DFT results

Formula, Space group, System, Functional, Remark, Result, experiment
Ti2Ba3O7, No. 42, uniaxial strain ε = -0.75% along [010], DFT (r2SCAN), -, static εr 33.3, -
MAX-phase Nb2GeC, -, -, TPSS, -, mean density of states in a window of roughly ±0.2 eV centred on EF 0.392 states/eV per atom, -
BiZn2Sr2SbF2, No. 99, at the lattice parameters of Ba2Zn2BiSbF2, DFT (PBEsol), without LO-TO splitting, maximum zone-center phonon frequency (no LO-TO splitting) 219 cm-1, -
NbPt2, Immm, +1% uniaxial strain along [010], DFT (r2SCAN), -, lattice constant a 2.797 angstrom; unit cell dimension b 4.010 angstrom; unit cell dimension c 8.483 angstrom; ρ 16.86 g/cc; avg. NN distance rNN 2.796 angstrom; smallest first-neighbour distance of niobium 2.797 angstrom, "NbPt2 (Immm): a = 2.801, b = 3.951, c = 8.459 Å (diffraction, on the paper's own axes)"
Ru3Co, No. 12, -, DFT (PBEsol), -, lowest optical phonon frequency at Γ (imaginary shown as negative) 120.4 cm-1, -
CdZn2MgSTe3, No. 6, -, hybrid DFT (HSE06), -, formation enthalpy -0.77 eV atom⁻¹, -
CdPb4S3Se2, No. 107, -, MACE-MPA-0 (machine-learned potential), -, mean atomic volume 27.2 Å³/atom, -
KH3N3C3O3Cl, R3m, -, MACE-MPA-0 (machine-learned potential), -, formation enthalpy -0.97 eV atom⁻¹, -
MgHg2ZnS4, P3m1, -, DFT (r2SCAN), -, calculated lowest direct band-gap energy E_dir 0.775 eV, -
MnLa2O2, No. 139, -, DFT (PBEsol), not the ground state, lowest optical phonon frequency at Γ (imaginary shown as negative) 91.40 cm-1, -
zinc-blende MgTe, -, (001)-plane biaxial strain: +0.8%, DFT (r2SCAN), -, ρ 3.723 g/cc; avg. NN distance rNN 2.803 angstrom; smallest first-neighbour distance of tellurium 2.803 angstrom; maximum first-shell bond length around tellurium 2.803 angstrom; εzz (z normal to the (001) plane) -1.072 %, "unstrained MgTe (wurtzite, P63mc): density 3.86 g/cm³ (calculated density)"
GaAuLaCd, No. 216, -, DFT (PBEsol), -, bulk modulus K 78 GPa, -
In2ScN3, No. 164, (0001)-plane biaxial strain: -2.25%, DFT (r2SCAN), -, E_strain 18.60 meV per atom; mean in-plane stress σ∥ (positive = tensile) -10.82 GPa, -
SnSc2PbO6, No. 146, -, DFT (PBEsol), -, ΘD (elastic) 426.6 K, -
AlMoTi2N2, No. 44, at p = 4 GPa, DFT (PBEsol), -, mean atomic volume 11.6 Å³/atom, -
Au2Ca2SeTeF2, No. 99, -, r2SCAN+rVV10, -, me* 0.25 m_e, -
Ga2Ru, No. 70, -, DFT (r2SCAN), -, "lowest optical phonon frequency at Γ (imaginary shown as negative) 78.71 cm-1; directionally averaged lattice thermal conductivity κL at room temperature 7.806 W/m·K; κl,avg (300 K, no isotope scattering) 8.040 W/m·K", "thermal conductivity 7 W/(m K) (polycrystal, 95% dense, 295 K, laser flash)"
ZnCaGe, No. 129, -, DFT (r2SCAN), -, formation enthalpy -0.57 eV atom⁻¹, -
ordered CdS0.25Se0.75, No. 6, -, Stillinger-Weber (force field), without LO-TO splitting, maximum zone-center phonon frequency (no LO-TO splitting) 354 cm-1, -
PbS2, No. 140, -, DFT (PBEsol), -, mean atomic volume 22.9 Å³/atom, -
ZnCd2Mg2S5, No. 8, -, DFT (r2SCAN), -, mean atomic volume 23.0 Å³/atom, -
CuAuY2, No. 123, -, hybrid DFT (HSE06), -, mean atomic volume 22.4 Å³/atom, -
CdSiF6, No. 148, (10-10)-plane biaxial strain: -2%, hybrid DFT (HSE06), -, unit cell dimension c 13.30 angstrom; ρ 4.056 g/cc; avg. NN distance rNN 1.756 angstrom; smallest first-neighbour distance of fluorine 1.688 angstrom; maximum first-shell bond length around fluorine 1.690 angstrom; εzz (z normal to the (10-10) plane) 1.125 %, -
InAuI4, No. 82, -, MACE-MPA-0 (machine-learned potential), -, elastic stiffness constant C44 1.13 GPa; Poisson's ratio (Hill) 0.329; vL (polycrystal) 0.941 km s⁻¹; polycrystalline transverse sound velocity 0.475 km s⁻¹; ΘD (elastic) 44.04 K, -